formula & symmetry & system & theory & remark & result & experiment \\
\hline
Cd4Se3Te & Amm2 & neutral Se vacancy (site 2 of 2), 32-atom cell, from the pure elements & DFT (r2SCAN) & - & formation enthalpy 2.9 eV & - \\
LaIrSiP & P4/nmm & neutral Si-on-Ir antisite, 32-atom cell & rSCAN & - & mean density of states in a window of roughly ±0.4 eV centred on EF 0.327 states/eV per atom & - \\
V2CdBr6 & - & neutral vanadium on the bromine site (next to 3 V) in a sheet, 27-atom supercell, elemental reference states & DFT (LDA) & not the ground state; doubtful: it includes the strain energy of another functional's geometry & formation enthalpy 5.8 eV & - \\
MgZn2O3 & No. 164 & neutral point defect V(Mg), 24-atom supercell, elemental reference states & DFT (PBEsol) & doubtful & formation enthalpy 7.0 eV & - \\
MnN & No. 139 & - & sX-LDA & - & largest atomic spin magnetic moment 4.173 μ_B & MnN (theta-MnN, tetragonally distorted NaCl type, I4/mmm): ordered moment 3.3 μB (for Mn, 300 K, neutron powder diffraction) \\
TiAg3Zn12 & P4/mmm & neutral Ti-on-Zn antisite (site 5 of 5), 32-atom cell & DFT (r2SCAN) & - & average outward breathing displacement of the defect's nearest neighbours 0.023 Å; maximum host-atom displacement 0.083 Å & - \\
Ti4SnC2Se & No. 187 & - & r2SCAN+D3(BJ)-ATM+SOC & - & mean density of states in a window of roughly ±0.4 eV centred on EF 0.419 states/eV per atom & - \\
ordered Ga0.5Al1.5NP & No. 156 & point defect B(Ga), 1 of 4 replaced & DFT (r2SCAN) & - & substitutional energy -0.6 eV & - \\
Na2LiRhH6 & No. 225 & - & DFT (r2SCAN) & - & CBM effective mass 0.67 m_e & - \\
MoAs & P-6m2 & (11-20) surface, 6.6 Å film & hybrid DFT (HSE06) & - & calculated E_gap 0.0 eV & - \\
PdAu4In2 & No. 65 & neutral point defect V(Au) (site 1 of 2), 28-atom supercell, elemental reference states & DFT (r2SCAN) & - & formation enthalpy 0.6 eV & - \\
(010)-oriented Sr3Au4Al2 surface & No. 12 & d_slab = 4.6 Å & HISS & doubtful: it includes the strain energy of another functional's geometry & specific surface energy 0.8 J m⁻² & - \\
Sc3In2Al3N8 & R3m & Cd substituting for In (site 2 of 2), 16.7% Cd & r2SCAN+D3(BJ) & - & calculated largest energy gap near the Fermi level 1.266 eV; calculated highest occupied to lowest unoccupied eigenvalue gap 0.000 eV & - \\
(10-10)-oriented AgCuNiSn surface & No. 166 & d_slab = 5.0 Å & HISS & - & calculated E_gap 0.0 eV & - \\
Fe3Al2 & Fdd2 & (100) surface, 4.3 Å film & MEAM (force field) & doubtful: the cell's symmetry or starting geometry may have kept it from a lower structure & specific surface energy 1.6 J m⁻² & - \\
(110)-oriented BaYIn2 surface & No. 123 & d_slab = 8.3 Å & DFT (r2SCAN) & - & mean nearest-neighbor separation 3.270 Å; extent of the slab's atomic coordinates along the surface normal 6.611 Å; shortest interatomic distance 3.100 Å & - \\